DFT results

EAM (force field) gives tetragonal W2Ag [#139] (remark: doubtful: it relaxed to a cell whose proportions differ from the given one's by over 8%) an average volume per atom of 18 Å³/atom.

PBEsol predicts that SrMg2N2 [P-3m1] (-0.8% biaxial strain in the (0001) plane) has an average volume per atom of 14 Å³/atom.

LDA predicts that sphalerite (zinc(II) sulfide) ((001) in-plane biaxial strain of -1.2%) has an average volume per atom of 19 Å³/atom. In experiments on unstrained ZnS (F-43m), the volume is 19.78 Å³/atom (diffraction).

PET-OMAD-S (machine-learned potential) gives tetragonal InGa2AlAs4 [#115] an average volume per atom of 24 Å³/atom.

PBEsol gives trigonal ZrSiC2 [#156] ((0001) in-plane biaxial strain of -1.5%) an average volume per atom of 13 Å³/atom.

PBE+D3 gives copper an average volume per atom of 11 Å³/atom. Experiment gives it a volume of 11.79 Å³/atom (293 K, diffraction).

PBEsol predicts that rocksalt zirconium(IV) carbide [#225] has an average volume per atom of 13 Å³/atom. When it is measured, the volume is 12.98 Å³/atom (298 K, diffraction).

PBEsol predicts that β-sodium azide (under 10 GPa pressure) has an average volume per atom of 11 Å³/atom.